Formula	Symmetry	System	measured	Functional	Remark	Result
Ba$_{3}$GeO$_{5}$	#215	cesium replacing barium, sublattice concentration 1/12	-	DFT-HSE06	-	theoretical widest DOS gap near the Fermi level E$_{F}$ 2.607 eV; theoretical HOMO-LUMO gap 0.814 eV; net spin magnetic moment per cell 1 Bohr magnetons; highest spin moment of any atom 0.491 Bohr magnetons
Cd3SnTe4	I-42m	Sb substituting for Sn, 1 in 4	-	DFT-PBEsol	doubtful	theoretical widest DOS gap near the Fermi level E$_{F}$ 0.268 eV
tetragonal BaTiO3	P4mm	Hf substituting for Ti, 12.5% Hf	undoped BaTiO3 (perovskite, P4mm): band gap = 3.3 eV (approximate)	DFT-r2SCAN	-	theoretical widest DOS gap near the Fermi level E$_{F}$ 2.360 eV; theoretical HOMO-LUMO gap 2.360 eV
LiNbF6	R-3	-	-	PBE0@PBE	-	theoretical widest DOS gap near the Fermi level E$_{F}$ 8.867 eV; theoretical HOMO-LUMO gap 8.867 eV
TlSn$_{2}$Br$_{5}$	#69	lead replacing thallium, sublattice concentration 1/4	-	DFT-PBEsol	-	theoretical widest DOS gap near the Fermi level E$_{F}$ 2.221 eV; theoretical HOMO-LUMO gap 0.000 eV
TlGeF2Br	P-1	-	-	DFT-r2SCAN	-	theoretical widest DOS gap near the Fermi level E$_{F}$ 3.405 eV; theoretical HOMO-LUMO gap 3.405 eV
Ca$_{3}$PBr$_{3}$	#221	-	-	r²SCAN+D3(BJ)	-	theoretical widest DOS gap near the Fermi level E$_{F}$ 1.975 eV; theoretical HOMO-LUMO gap 1.975 eV
ordered Sn$_{0.25}$Ge$_{0.75}$O$_{2}$	#10	-	-	revPBE0	-	theoretical widest DOS gap near the Fermi level E$_{F}$ 4.055 eV; theoretical HOMO-LUMO gap 4.055 eV
SrAlNbO$_{5}$	#15	neutral aluminum vacancy, cell size N$_{atoms}$ = 32	-	HISS	doubtful	theoretical widest DOS gap near the Fermi level E$_{F}$ 2.140 eV
La$_{4}$Ti$_{3}$O$_{12}$	#148	silver replacing titanium (site 2 of 2), sublattice concentration 1/6	undoped La4Ti3O12 (R-3): band gap = 3.95 eV (powder, diffuse reflectance onset)	RS-DDH	-	theoretical widest DOS gap near the Fermi level E$_{F}$ 2.136 eV; theoretical HOMO-LUMO gap 2.136 eV; net spin magnetic moment per cell 1 Bohr magnetons; highest spin moment of any atom 0.631 Bohr magnetons
KMg4Bi3	P4/mmm	-	-	DFT-PBEsol	-	theoretical widest DOS gap near the Fermi level E$_{F}$ 0.329 eV; theoretical HOMO-LUMO gap 0.329 eV
Cd5S3Se2	C2	-	-	M11	-	theoretical widest DOS gap near the Fermi level E$_{F}$ 6.242 eV; theoretical HOMO-LUMO gap 6.242 eV
ordered Rb$_{0.2}$Na$_{0.8}$I	#12	-	-	DFT-HSE06	-	theoretical widest DOS gap near the Fermi level E$_{F}$ 4.589 eV; theoretical HOMO-LUMO gap 4.589 eV
Rb2ZrClBr5	I4mm	Se substituting for Cl, 1 in 4	-	DFT-r2SCAN	doubtful: the cell's symmetry or starting geometry may have kept it from a lower structure	theoretical widest DOS gap near the Fermi level E$_{F}$ 2.199 eV; theoretical HOMO-LUMO gap 0.000 eV
CaIn$_{2}$As$_{2}$O$_{7}$	#155	sulfur replacing oxygen (2-fold site), x_S = 14.3%	-	DFT-HSE06	-	theoretical widest DOS gap near the Fermi level E$_{F}$ 3.035 eV; theoretical HOMO-LUMO gap 3.035 eV
Sn3GeSe4	Pm	Cu substituting for Ge, 1 in 4	-	r²SCAN+rVV10	-	theoretical widest DOS gap near the Fermi level E$_{F}$ 0.737 eV; theoretical HOMO-LUMO gap 0.000 eV
delafossite CuAlO$_{2}$	#166	-	-	B1WC	-	theoretical widest DOS gap near the Fermi level E$_{F}$ 3.407 eV; theoretical HOMO-LUMO gap 3.407 eV
BaH$_{5}$O$_{3}$Cl	#129	strontium replacing barium, sublattice concentration 1/4	-	SCAN0	-	theoretical widest DOS gap near the Fermi level E$_{F}$ 7.845 eV; theoretical HOMO-LUMO gap 7.845 eV
Ga$_{4}$AlN$_{3}$P$_{2}$	#5	silicon replacing gallium (4-fold site), sublattice concentration 1/12	-	r²SCAN+D3(BJ)	-	theoretical widest DOS gap near the Fermi level E$_{F}$ 1.901 eV; theoretical HOMO-LUMO gap 0.000 eV
BaPb2S3	P-3m1	-	-	DFT-HSE06	-	theoretical widest DOS gap near the Fermi level E$_{F}$ 1.859 eV; theoretical HOMO-LUMO gap 1.859 eV
CaCuF$_{5}$	#15	-	-	DFT-HSE06	not the ground state	theoretical widest DOS gap near the Fermi level E$_{F}$ 4.683 eV; theoretical HOMO-LUMO gap 2.566 eV; highest spin moment of any atom 1.343 Bohr magnetons
Pb$_{4}$Sn$_{2}$S$_{3}$Te$_{3}$	#156	lithium replacing tin (next to 3 S and 3 Te), sublattice concentration 1/6	-	DFT-PBEsol	-	theoretical widest DOS gap near the Fermi level E$_{F}$ 0.220 eV; theoretical HOMO-LUMO gap 0.000 eV
orthorhombic MgSiN$_{2}$	#33	-	band gap = 5.6 eV (wurtzite-type superstructure, orthorhombic, powder, X-ray absorption and emission spectroscopy)	DD-r²SCANH	-	theoretical widest DOS gap near the Fermi level E$_{F}$ 6.652 eV; theoretical HOMO-LUMO gap 6.652 eV
rocksalt ZnO	#225	-	ZnO (P63mc): band gap = 3.25 eV (direct)	HSE12	-	theoretical widest DOS gap near the Fermi level E$_{F}$ 3.303 eV; theoretical HOMO-LUMO gap 3.303 eV
TiSi$_{3}$O$_{8}$	#143	nitrogen replacing oxygen (site 3 of 4), sublattice concentration 1/24	-	DFT-HSE06	-	theoretical widest DOS gap near the Fermi level E$_{F}$ 2.956 eV; theoretical HOMO-LUMO gap 1.970 eV; net spin magnetic moment per cell 1 Bohr magnetons; highest spin moment of any atom 0.586 Bohr magnetons
NaBaAgSnS$_{4}$	#82	-	-	DD-RSH-CAM	-	theoretical widest DOS gap near the Fermi level E$_{F}$ 2.933 eV; theoretical HOMO-LUMO gap 2.933 eV
NaAu$_{3}$TiTe$_{4}$	#215	-	-	DFT-PBEsol	-	theoretical widest DOS gap near the Fermi level E$_{F}$ 0.623 eV; theoretical HOMO-LUMO gap 0.623 eV
CuPtF6	P-1	V substituting for Pt, 1 in 6	-	DFT-HSE06	doubtful: the result may owe much to the strain of another method's geometry	theoretical widest DOS gap near the Fermi level E$_{F}$ 1.764 eV; theoretical HOMO-LUMO gap 1.330 eV
CsSnSb	P3m1	-	-	DFT-r2SCAN	-	theoretical widest DOS gap near the Fermi level E$_{F}$ 0.367 eV; theoretical HOMO-LUMO gap 0.367 eV
CdHgSeTe	#115	-	-	HISS	-	theoretical widest DOS gap near the Fermi level E$_{F}$ 0.834 eV; theoretical HOMO-LUMO gap 0.834 eV
TiVO3	R-3	Sn substituting for Ti, 1 in 8	-	LC-ωPBE	-	theoretical widest DOS gap near the Fermi level E$_{F}$ 7.485 eV; theoretical HOMO-LUMO gap 7.485 eV; net spin magnetic moment per cell 0.000 Bohr magnetons; highest spin moment of any atom 2.382 Bohr magnetons
Sc2Zn3O6	R3m	Cd substituting for Zn (site 1 of 3), 1 in 9	-	HISS	-	theoretical widest DOS gap near the Fermi level E$_{F}$ 4.532 eV; theoretical HOMO-LUMO gap 4.532 eV